formula & symmetry & system & expt. & method & remark & highest Γ-point phonon frequency [cm^-1] \\
\hline
rutile SnO₂ & P4₂/mnm & [100], [001] shear strain component = +0.75% & unstrained SnO2 (rutile, P42/mnm): highest zone-centre phonon 776 cm⁻¹ (single crystal, B2g, Raman) & MACE-MPA-0+D3(BJ) (machine-learned potential) & without LO-TO splitting & 726 \\
bct Si & I4/mmm & - & Si (diamond cubic, Fd-3m): highest zone-centre phonon 520 cm⁻¹ (single crystal, micro-Raman) & GFN1-xTB (tight binding) & without LO-TO splitting & 467 \\
thallium indium antimonide TlIn₃Sb₄ & P3m1 & - & - & SevenNet-0 (machine-learned potential) & without LO-TO splitting & 160 \\
Pb₄SeSTe₂ & P2/m & - & - & MACE-MPA-0 (machine-learned potential) & without LO-TO splitting & 150 \\
intermetallic KNaSn₇ & P3m1 & - & - & PET-OMat-S (machine-learned potential) & without LO-TO splitting & 127 \\
ZnCdSSe & P3m1 & - & - & PBEsol & without LO-TO splitting & 298 \\
HgMgSeTe & P3m1 & - & - & PBE & without LO-TO splitting & 233 \\
copper lead phosphide Cu₄PbP₁₀ & R3m & - & - & MACE-MPA-0 (machine-learned potential) & without LO-TO splitting & 384 \\